formula, symmetry, system, observed, theory, result
Ti4SiC3, "R-3m, no. 166", (0001) face, -, DFT-r2SCAN, surface energy 2.75 J/m2
ordered Hf0.5Zr0.5Al3, "I4/mmm, no. 139", spin-orbit: if heavy, -, "the Boltzmann equation for a metal (on r2SCAN's electron-phonon coupling, with PBEsol's spin-orbit correction)", "r2SCAN electron-phonon resistivity at 300 K, SOC-corrected where applicable 13.68 uOhm cm; phonon-limited electrical resistivity at 300 K in the lowest-resistivity direction 10.82 uOhm cm; ratio of the resistivity along the least conductive direction to that along the most conductive 2.69; r2SCAN electron mean free path at 300 K, including any spin-orbit correction 17.9 nm; τ_Drude (300 K, r2SCAN, SOC-corrected where applicable) 25.4 fs; r2SCAN resistivity of a square wire of width 8 nm at 300 K, including any spin-orbit correction 34.1 uOhm cm"
CoBeP, Pnma, -, -, DFT-r2SCAN, ρ 5.57 g cm⁻³; formation energy with respect to competing phases 173 meV per atom; cohesive energy (E_coh) 4.20 eV per atom; DOS(E_F) 0.31 per eV per atom
Sn5TiO12, "P-421m, no. 113", -, -, DFT-HSE06, heat of formation -1.92 eV per atom
AlCaB3O7, "Cmme, no. 67", -, "refractive index 1.717 (johachidolite, at 589 nm, single value)", "r2SCAN, of the electrons alone, at long wavelengths", Δn 0.010; refractive index 1.733
NiCo2B, "Pnma, no. 62", (021) face, -, DFT-r2SCAN, surface energy 2.63 J/m2
YGaB2O6, "R-3, no. 148", -, -, DD-r2SCANH with spin-orbit coupling, calculated E_g 8.70 eV
In4GaN5, Cmc21, -, -, r2SCAN+rVV10, bulk modulus 153 GPa
Ni4YLaAs4, "P4/mmm, no. 123", -, -, DFT-r2SCAN, ρ 7.58 g cm⁻³; formation energy with respect to competing phases 52 meV per atom; cohesive energy (E_coh) 4.68 eV per atom; DOS(E_F) 0.45 per eV per atom
Sc2MgO4, "Fd-3m, no. 227", temperature: 300, -, DFT-r2SCAN, lattice thermal conductivity κ_L in the c direction at 300 K from the phonon BTE with the r2SCAN functional 23.06 W/m·K
InAgSr2AsPH2, "Pmna, no. 53", -, -, DFT-HSE06, "wavenumber of the most intense infrared band calculated with HSE06 839 cm-1; HSE06 I_IR of the most intense line 5159 km/mol per formula unit; total IR intensity per unit volume (HSE06) 79.24 km/mol per Å³; relative contribution of the most intense peak to the total infrared intensity at the HSE06 level 40 %; highest zone-centre vibrational wavenumber from HSE06, excluding the LO shift 943 cm-1"
CaICl, C2/m, -, -, DFT-HSE06, calculated E_g 5.25 eV
Mo2TiN2, "R-3m, no. 166", -, -, vdW-DF-cx, volume per atom 10.9 A^3/atom
ScB3, P6/mmm, -, -, "r2SCAN, from the Fermi surface", average unscreened plasma frequency 3.27 eV
Sn2InNaSb4, "I-4, no. 82", -, -, DFT-HSE06, calculated E_g 0.33 eV
UNbO5, Pbcm, element: O, -, "harmonic phonons (r2SCAN, with PBEsol+U's Born charges)", square root of the one-axis MSD of oxygen atoms at 0 K calculated with the r²SCAN functional 0.0614 Å; square root of the one-axis MSD of oxygen atoms at 298 K calculated with the r²SCAN functional 0.095 Å
Al3AsSe2S, "Cm, no. 8", temperature: 300, -, Boltzmann equation in r2SCAN+rVV10, "isotropically averaged lattice contribution to the thermal conductivity at 300 K (vdW-corrected r2SCAN) 14.1 W/m·K; lowest directional κ_L at 300 K (r2SCAN, phonon BTE) 8.96 W/m·K; κ_ph anisotropy ratio (max/min, 300 K, r2SCAN-BTE) 2.23; r2SCAN Boltzmann-equation mean phonon linewidth relative to frequency at 300 K 0.65 %; ratio of coherence conductivity κ_c to total lattice thermal conductivity κ_L at 300 K (BTE with the r2SCAN functional) 0.37 %"
ordered HgGa2Ge0.5Si0.5P4, "P-42m, no. 111", -, -, DFT-HSE06, heat of formation -0.25 eV per atom
Ni4Co3LiSi14, "C2/m, no. 12", "(421) face, without spin polarization", -, DFT-r2SCAN, work function Φ 4.46 eV
HfTa2N, P4/nmm, -, -, DFT-r2SCAN, volume per atom 15.1 A^3/atom
Re7Ir, P-6m2, -, -, time-dependent LDA, main peak position of the TDDFT energy-loss function 28.9 eV
Rb3As9P2, Pbcn, -, -, DD-r2SCANH with spin-orbit coupling, calculated E_g 2.69 eV
AlB2-type scandium diboride, -, -, volume 10.08 Å³/atom (diffraction), "r2SCAN, at 300 K with vibrations", r2SCAN volume at 300 K including vibrational effects 10.17 A^3/atom
Pa7LaO19, "R3m, no. 160", -, -, HSEsol, calculated E_g (direct) 3.66 eV; ρ 9.51 g cm⁻³; formation energy with respect to competing phases 16 meV per atom
GaS (gallium(II) sulfide), "R-3m, no. 166", -, GaS (P63/mmc): volume 21.57 Å³/atom (diffraction), r2SCANh, volume per atom 22.6 A^3/atom
In4GeP4F24Cl2, "C2, no. 5", gap: G0W0, -, "the Bethe-Salpeter equation (on r2SCAN's bands, from G0W0's gap)", "calculated optical gap (first bright exciton, based on the G₀W₀ band gap) 5.83 eV"
VTiO3, "R-3, no. 148", "gap: own, wavelength: 589, thickness: 500", -, "r2SCAN+U with independent particles and r2SCAN+U's gap, at long wavelengths", index of refraction n(λ → ∞) at the independent-particle level 3.07; Δn(ω→0) in the IPA 0.173
Sn2TeSe, P21, (101) surface, -, r2SCAN+rVV10, surface energy 0.33 J/m2
Ag2LiSb, "Cmcm, no. 63", -, -, DFT-r2SCAN, "r.m.s. velocity on the Fermi surface 7.76 10⁵ m/s; ω_p,a 3.50 eV; ω_p (E ∥ b) 4.33 eV; plasma energy along the c direction 4.63 eV"
Al2SeO6, "Pnnm, no. 58", -, -, DFT-r2SCAN, heat of formation -2.08 eV per atom
Zr3O3N2, "Cmcm, no. 63", -, -, AMSET (on r2SCAN's bands), electron mobility in the photodiode 67.3 cm²/(V s); mobility μ_p of holes in the photodiode material 57.7 cm²/(V s)
PtCuF4, "P-1, no. 2", -, -, r2SCAN+U, ρ 7.40 g cm⁻³; formation energy with respect to competing phases 110 meV per atom; DOS(E_F) 0.36 per eV per atom